Computed values

Bi1 Cl6 Li1 Rb2 [P4/mmm] | PBEsol+D3(BJ) | conduction-band effective mass: 0.20 m_0
Mg1 O2 Zn1 [Cm], +1.2% [010] uniaxial strain | r2SCAN | cell length a: 10.68 Å | cell parameter along the b axis: 3.271 Å | unit-cell edge length c: 8.974 Å | mass per unit volume: 4.259 g/cm³ | mean nearest-neighbour distance: 1.968 Å | shortest Zn–neighbor distance in the first coordination shell: 1.977 Å
Co2 Fe15 Sm2 [Cm] | PBE | volume per atom: 13.7 Å³/atom
Ga1 In1 N2 [P-4m2], strained +5.4% in shear between [110] and [001] | PET-OMat-S (machine-learned potential) | strain energy Es: 12.99 meV atom⁻¹ | shear component of the stress tensor: 5.573 GPa
Ga1 In3 O6 [R3] | PBE (remark: doubtful) | hole effective mass (harmonic mean over directions): 1.686 m_0
C15 TaV2 [Fd-3m] | revTPSS | electronic DOS in a window of about ±0.2 eV centered on the Fermi energy: 1.273 states/eV per atom
C4 Hf3 Ti1 [Cmmm] | PBE | cell length a: 6.471 Å | cell parameter along the b axis: 9.152 Å | unit-cell edge length c: 3.242 Å | mass per unit volume: 10.92 g/cm³ | mean nearest-neighbour distance: 2.272 Å | shortest Hf–neighbor distance in the first coordination shell: 2.289 Å
Re4 Ru1 [I4/mmm], pressurized to 3 GPa | LAK | electronic DOS in a window of about ±0.2 eV centered on the Fermi energy: 0.828 states/eV per atom
MgTa2O6 [P-421m] | SevenNet-0 (machine-learned potential) | wavenumber of the lowest-lying optical phonon at the Brillouin zone centre (negative if imaginary): 66.52 cm-1
Bi-IV, ε_biax = +0.5% in the (100) plane | PBEsol | volume per atom: 31.0 Å³/atom [experiment: unstrained Bi (R-3m): volume 34.99 Å³/atom (4 K, diffraction)]
Al1 As3 Bi1 In3 [Amm2] | PET-OMat-S (machine-learned potential) | ΔHf: -0.14 eV atom⁻¹
AlB5N6 [P3m1], -2% uniaxial strain along [1-100] | PBEsol | theoretical lowest direct bandgap: 4.242 eV
Co6 Mo1 W1 [P-6m2], ε_biax = +1.6% in the (11-20) plane | PBE | out-of-plane strain ε⊥ for the (11-20) orientation: -1.043 %
Ba1 O6 Pb1 Ti2 [Amm2] | RPBE | theoretical lowest direct bandgap: 2.516 eV
Fe1 Nb1 Te4 [Pm], ε_biax = -1.5% in the (001) plane | rev-vdW-DF2 | volume per atom: 24.1 Å³/atom
Ge1 Ni2 Si1 [Pmc21], ε_biax = +3% in the (001) plane, all other strains zero | PBEsol | D(EF): 0.315 states/eV per atom | strain energy Es: 23.79 meV atom⁻¹ | half-trace of the in-plane stress tensor (compression negative): 9.420 GPa